First-principles data

When Mg₂InGa₃O₈ (R-3m) is calculated with DFT-r2SCAN (remark: doubtful: two programs disagree under PBEsol), the hole effective mass (harmonic mean over directions) is 1.558 m0.
When TiS2 (P42/mnm) (at 4 GPa) is calculated with DFT-PBEsol (remark: without LO-TO splitting), the highest optical phonon frequency at Γ is 427 cm-1.
We ran DFT-PBEsol on AgCuAl₂O₄ (P-6m2) (ε_biax = +0.5% in the (0001) plane) and found that its energy difference ΔE with respect to the unstrained lattice is 0.341 meV/atom and its half-trace of the in-plane stress tensor (compression negative) is 1.766 GPa.
We ran AM05 on Sc₂HfTaO (P4/mmm) and found that its density of electronic states g(E) within roughly 0.2 eV on either side of the Fermi level is 0.843 states/eV per atom.
When HfZr₄Se₁₀ (P-3m1) is calculated with rVV10, the cell volume per atom is 26.0 A^3/atom.
We ran DFT-r2SCAN on TiVGe (P-62m) and found that its cell volume per atom is 15.3 A^3/atom.
We ran DFT-r2SCAN on CaAuAg (Imma) (in the unit cell of CaRhAg) and found that its intrinsic resistivity at 300 K is 15.3 micro-ohm cm.
In the lab, Li2TiO3 (C2/c) shows a formation enthalpy of -1671 kJ/mol (298.15 K, National Bureau of Standards selected value). We ran DFT-HSE06 on Li2TiO3 (Cmmm) and found that its formation energy per atom is -2.73 eV atom⁻¹.
When ScNbO4 (Pnc2) is calculated with DFT-r2SCAN (remark: without LO-TO splitting), the highest optical phonon frequency at Γ is 844 cm-1.
When SnSi₄O₉ (C2) is calculated with GW (G₀W₀@PBEsol), the calculated E_g^dir is 5.331 eV.
We ran HSE12s+SOC on TaWTi₂C₄ (Pmm2) and found that its density of electronic states g(E) within roughly 0.2 eV on either side of the Fermi level is 0.474 states/eV per atom.
We ran DFT-PBEsol on RbScCdF₆ (P312) and found that its B_0 is 28 GPa.